First-principles data

Formula & Symmetry & Case & Method & Remark & Result & measured \\
\hline
γ-LiAlO2 & - & neutral point defect V_O, 32 atoms per supercell & RPBE+D3 & - & calculated widest gap near the Fermi level 3.778 eV; calculated gap between filled and empty levels 3.778 eV & - \\
InGaAl4As6 & P2, #3 & point defect Sn_As (next to 4 Al), 1 of 12 replaced & PBE0 & - & calculated widest gap near the Fermi level 0.841 eV; calculated gap between filled and empty levels 0.000 eV; net spin moment of the cell 1 μB; largest spin moment on one atom 0.346 μB & - \\
KLaSiS4 & P21/m, #11 & - & SCAN & - & calculated widest gap near the Fermi level 3.077 eV; calculated gap between filled and empty levels 3.077 eV & - \\
GeSi2O6 & C2, #5 & - & PBE0 & - & calculated widest gap near the Fermi level 7.235 eV; calculated gap between filled and empty levels 7.235 eV & - \\
ordered Ge0.25Si0.75 & R3m, #160 & point defect C_Ge, +1.5% (0001) biaxial strain ({111} of the parent cubic lattice), 1 out of 7 replaced & HSE06@PBE & - & calculated widest gap near the Fermi level 0.860 eV; calculated gap between filled and empty levels 0.860 eV & - \\
In5AlP6 & P-4m2 & - & HSE06 & - & calculated widest gap near the Fermi level 1.541 eV; calculated gap between filled and empty levels 1.541 eV & - \\
Sc2InN3 & Immm, #71 & - & PBE0+D3(BJ) & - & calculated widest gap near the Fermi level 2.953 eV; calculated gap between filled and empty levels 2.953 eV & - \\
CaO & I4/mmm, #139 & with +3% equibiaxial strain applied parallel to (001) & PBE & - & calculated widest gap near the Fermi level 3.501 eV; calculated gap between filled and empty levels 3.501 eV & unstrained CaO (Fm-3m): band gap = 6.9 eV (direct, optical) \\
ScInGa2O6 & R3, #146 & point defect Al_Ga (site 1 of 2), 1 of 8 replaced & PBEsol & - & calculated widest gap near the Fermi level 2.862 eV; calculated gap between filled and empty levels 2.862 eV & - \\
YAlO3 & R32, #155 & neutral point defect V_O (next to 2 Al and 2 Y), 40 atoms per supercell & HSE06@PBE & - & calculated widest gap near the Fermi level 3.630 eV; calculated gap between filled and empty levels 2.096 eV & - \\
MgZn5O6 & Cm, #8 & neutral point defect V_Zn (site 5 of 5), 36 atoms per supercell & PBEsol & doubtful: the moment doesn't fit the electron count, so bands are partly filled on this k-mesh & calculated widest gap near the Fermi level 1.302 eV; calculated gap between filled and empty levels 0.000 eV & - \\
ZnGa2Se4 & I-4, #82 & point defect Al_Zn, +3% (001) epitaxial strain, dopant fraction 1/5 & PBE & - & calculated widest gap near the Fermi level 1.169 eV; calculated gap between filled and empty levels 0.000 eV & undoped ZnGa2Se4 (defect chalcopyrite, I-4): band gap = 2.2 eV (298 K, approximate) \\
alpha-KHF₂ & - & substitutional Rb on the K site, substituted fraction x = 1/8 & LDA & - & calculated widest gap near the Fermi level 7.269 eV; calculated gap between filled and empty levels 7.269 eV & - \\
YInN2 & P4/nmm, #129 & point defect Sn_In, 1 of 8 replaced & SCAN & doubtful & calculated widest gap near the Fermi level 0.895 eV & - \\
AlCl3 & C2/m, #12 & neutral point defect Li_i, 32-atom supercell at +2.4% (001) epitaxial strain & PBE+D3(BJ) & - & calculated widest gap near the Fermi level 4.914 eV; calculated gap between filled and empty levels 0.000 eV & - \\
ordered W0.25Mo0.75SeTe & Pm, #6 & - & r2SCAN & - & calculated widest gap near the Fermi level 0.757 eV; calculated gap between filled and empty levels 0.757 eV & - \\
Ba2ZnSb2 & C2/c, #15 & point defect Au_Zn, 1 of 6 replaced & PBE & - & calculated widest gap near the Fermi level 0.347 eV; calculated gap between filled and empty levels 0.000 eV & - \\
Hf2S3Se & P3m1 & Lu substituting for Hf (next to 6 S), 1 in 8 & TPSS & - & calculated widest gap near the Fermi level 0.676 eV; calculated gap between filled and empty levels 0.000 eV & - \\
ordered Zr0.25Hf0.75O2 & Pmmm, #47 & neutral point defect Zr_Hf (site 3 of 3), 24 atoms per supercell & PBEsol0 & - & calculated widest gap near the Fermi level 6.017 eV; calculated gap between filled and empty levels 6.017 eV & - \\
Y2GeSiO7 & Cm, #8 & - & HSE06@PBE & - & calculated widest gap near the Fermi level 6.158 eV; calculated gap between filled and empty levels 6.158 eV & - \\
MoSSe & P-6m2 & Sb substituting for Mo (next to 6 S), 1 in 8 & PBE+D3(BJ) & - & calculated widest gap near the Fermi level 0.267 eV; calculated gap between filled and empty levels 0.000 eV & MoSSe (P3m1): optical gap = 1.78 eV (film, 1 layer, 0 K, photoluminescence of the neutral exciton) \\
ZrSiO4 & F-43m & B substituting for Si, 1 in 4 & LDA & - & calculated widest gap near the Fermi level 4.508 eV; calculated gap between filled and empty levels 0.000 eV & undoped ZrSiO4 (body-centred tetragonal, I41/amd): band gap = 6.5 eV (approximate experimental value) \\
ScTaO4 & Cmmm, #65 & -3% biaxial strain in the (100) plane, {110} in the parent tetragonal cell & PBE & - & calculated widest gap near the Fermi level 2.486 eV; calculated gap between filled and empty levels 2.486 eV & - \\
chalcopyrite LiGaTe2 & I-42d & Al substituting for Ga, 1 in 10 & r2SCAN & - & calculated widest gap near the Fermi level 2.062 eV; calculated gap between filled and empty levels 2.062 eV & undoped LiGaTe2 (chalcopyrite, I-42d): band gap = 2.41 eV (single crystal, 298 K) \\
rock salt PbTe & - & neutral point defect V_Te, 32 atoms per supercell & r2SCAN & - & calculated widest gap near the Fermi level 0.382 eV; calculated gap between filled and empty levels 0.382 eV & undoped PbTe (rock salt, Fm-3m): band gap = 0.19 eV (4 K, earlier experiment) \\
AlP & Imm2, #44 & neutral point defect V_Al, 32-atom supercell at -1% (110) epitaxial strain & PBE & doubtful: the moment doesn't fit the electron count, so bands are partly filled on this k-mesh & calculated widest gap near the Fermi level 1.073 eV; calculated gap between filled and empty levels 0.000 eV & undoped AlP (F-43m): band gap = 2.45 eV (300 K, indirect) \\
NaLiNb2O6 & R3 & - & r²SCANh & - & calculated widest gap near the Fermi level 4.435 eV; calculated gap between filled and empty levels 4.435 eV & - \\
ordered Ba0.5Sr0.5Sb2O6 & P2/m, #10 & - & LDA & - & calculated widest gap near the Fermi level 2.583 eV; calculated gap between filled and empty levels 2.583 eV & - \\
ilmenite-type ZnGeO3 & - & - & revPBE+D3(BJ) & - & calculated widest gap near the Fermi level 2.076 eV; calculated gap between filled and empty levels 2.076 eV & - \\
ordered AlP0.2As0.8 & R3m, #160 & - & r2SCAN & - & calculated widest gap near the Fermi level 1.738 eV; calculated gap between filled and empty levels 1.738 eV & - \\
ordered W0.5Mo0.5S2 & - & freestanding sheet, with +2% equibiaxial strain applied in the sheet plane & HSE06 & - & calculated widest gap near the Fermi level 1.829 eV; calculated gap between filled and empty levels 1.829 eV & - \\
ordered In0.25Ga0.75Te0.25Se0.75 & P1, #1 & - & PBE+D3(BJ) & - & calculated widest gap near the Fermi level 0.425 eV; calculated gap between filled and empty levels 0.425 eV & - \\